Calculated properties

| Crystal | Space group | Case | Functional | Remark | Result | measured |
|---|---|---|---|---|---|---|
| WHf2SiO8 | #156 | at p = 2 GPa | optB88-vdW | - | electronic density of states near the Fermi level (within about 0.4 eV) 0.362 states/eV per atom | - |
| Hf2Zr5N7 | C2/m | +2.4% biaxial strain in the (010) plane | DFT (PBE) | - | electronic density of states near the Fermi level (within about 0.4 eV) 0.319 states/eV per atom; energy relative to the unstrained structure 20.00 meV/atom; mean in-plane stress (negative in compression) 10.64 GPa | - |
| Nb3WO8 | #10 | -2% uniaxial strain parallel to [010] | DFT (PBEsol) | - | electronic density of states near the Fermi level (within about 0.4 eV) 0.410 states/eV per atom; longitudinal stress in uniaxial tension (+) or compression (−) -6.552 GPa | - |
| Li2Pd2PtSN8 | #12 | sheared by +2.25% between the [010] and [001] axes | DFT (r2SCAN) | - | electronic density of states near the Fermi level (within about 0.4 eV) 0.545 states/eV per atom | - |
| Ta3Nb3CN5 | #8 | (001) in-plane biaxial strain of -0.8% | DFT (PBEsol) | - | electronic density of states near the Fermi level (within about 0.4 eV) 0.267 states/eV per atom; energy relative to the unstrained structure 3.076 meV/atom; mean in-plane stress (negative in compression) -5.845 GPa | - |
| Ta4WTiC6 | #12 | (100) in-plane biaxial strain of -2.4% | vdW-DF-cx | - | electronic density of states near the Fermi level (within about 0.4 eV) 0.317 states/eV per atom; energy relative to the unstrained structure 25.28 meV/atom; mean in-plane stress (negative in compression) -16.24 GPa | - |
| Ca3Cu2O4Cl2 | #139 | -2.4% uniaxial strain parallel to [001] | DFT (PBE) | - | electronic density of states near the Fermi level (within about 0.4 eV) 0.150 states/eV per atom; energy relative to the unstrained structure 1.096 meV/atom; longitudinal stress in uniaxial tension (+) or compression (−) -0.878 GPa | - |
| Hf2VN3 | P21/m | - | TPSS | - | electronic density of states near the Fermi level (within about 0.4 eV) 0.375 states/eV per atom; spin polarisation of the electronic states near the Fermi level 13.52 %; max. atomic spin moment ms 1.283 μB | - |
| Ti4GeSi7 | C2 | - | DFT (r2SCAN) | - | electronic density of states near the Fermi level (within about 0.4 eV) 0.341 states/eV per atom | - |
| Hf2Ti6CN3 | #12 | -4.5% uniaxial strain parallel to [100] | DFT (r2SCAN) | - | electronic density of states near the Fermi level (within about 0.4 eV) 0.498 states/eV per atom; energy relative to the unstrained structure 18.87 meV/atom; longitudinal stress in uniaxial tension (+) or compression (−) -10.32 GPa | - |
| MoCr3O8 | #65 | at p = 3 GPa | DFT (PBE) | - | electronic density of states near the Fermi level (within about 0.4 eV) 0.347 states/eV per atom; spin polarisation of the electronic states near the Fermi level 81.86 %; max. atomic spin moment ms 2.073 μB | - |
| Lu2Zn17 | #166 | - | DFT (r2SCAN) | - | electronic density of states near the Fermi level (within about 0.4 eV) 0.211 states/eV per atom | - |
| TaMo3S4Se4 | #156 | (0001) in-plane biaxial strain of +2% | DFT (LDA) | - | electronic density of states near the Fermi level (within about 0.4 eV) 0.217 states/eV per atom | - |
| TiV3Co4Si4 | #6 | +1.6% strain along [100], no Poisson relaxation | DFT (LDA) | - | electronic density of states near the Fermi level (within about 0.4 eV) 0.772 states/eV per atom | - |
| Ru2P | Pnma | -0.5% biaxial strain in the (001) plane | DFT (r2SCAN) | - | electronic density of states near the Fermi level (within about 0.4 eV) 0.820 states/eV per atom | - |
| SnSi7C4Ge4 | P3m1 | +1.6% biaxial strain in the (0001) plane | GFN1-xTB (tight binding) | - | electronic density of states near the Fermi level (within about 0.4 eV) 0.066 states/eV per atom; energy relative to the unstrained structure 5.358 meV/atom; mean in-plane stress (negative in compression) 3.130 GPa | - |
| Hf2Pt3Se10 | #164 | fixed Ti2Pt3Se10 cell | PBE+D3(BJ) | - | electronic density of states near the Fermi level (within about 0.4 eV) 0.194 states/eV per atom | - |
| HfIr3Rh3As4 | Amm2 | -2% biaxial strain in the (100) plane | DFT (PBEsol) | - | electronic density of states near the Fermi level (within about 0.4 eV) 0.519 states/eV per atom | - |
| Hf3P4 | #220 | - | DFT (PBEsol) | - | electronic density of states near the Fermi level (within about 0.4 eV) 0.188 states/eV per atom | - |
| YMn6Sn6 | #191 | +2.4% uniaxial strain parallel to [0001] | PW91 | - | electronic density of states near the Fermi level (within about 0.4 eV) 0.612 states/eV per atom; spin polarisation of the electronic states near the Fermi level -19.10 %; max. atomic spin moment ms 2.394 μB | unstrained YMn6Sn6 (P6/mmm): ordered moment 2.25 μB (for Mn, 2 K, neutron diffraction) |
| CuSe2 | #205 | - | DFT (PBE) | - | electronic density of states near the Fermi level (within about 0.4 eV) 0.570 states/eV per atom | - |
| Cu2Cd | #194 | - | DFT (PBE) | - | electronic density of states near the Fermi level (within about 0.4 eV) 0.343 states/eV per atom | - |
| SrYCoO4 | #65 | Amm2-ordered, unlike-pair fraction 67% | DFT (PBEsol) | doubtful | electronic density of states near the Fermi level (within about 0.4 eV) 0.357 states/eV per atom; spin polarisation of the electronic states near the Fermi level -15.98 % | - |
| Lu2CoRu5B4 | #65 | (010) in-plane biaxial strain of +2% | rSCAN | - | electronic density of states near the Fermi level (within about 0.4 eV) 0.634 states/eV per atom; energy relative to the unstrained structure 11.00 meV/atom; mean in-plane stress (negative in compression) 7.118 GPa | - |